Calculated properties

formula  symmetry  functional  result  expt.
H4B2O4  P21/c  PBEsol  length of lattice vector a 7.870 Å; lattice parameter b 7.523 Å; length of lattice vector c 7.688 Å; lattice angle β 122.20 degrees  -
NaAl11O17  P63/mmc  HSE06+D3  length of lattice vector a 5.556 Å; length of lattice vector c 22.392 Å  a = 5.59, c = 22.5 Å (D5_6)
AlB2-type ScB2  P6/mmm  rev-vdW-DF2  length of lattice vector a 3.135 Å; length of lattice vector c 3.507 Å  a = 3.148, c = 3.515 Å (298 K)
DyFeO3  Pnma  r2SCAN+D4  length of lattice vector a 5.589 Å; lattice parameter b 7.570 Å; length of lattice vector c 5.244 Å  a = 5.596, b = 7.629, c = 5.301 Å (293 K, diffraction, on the paper's own axes)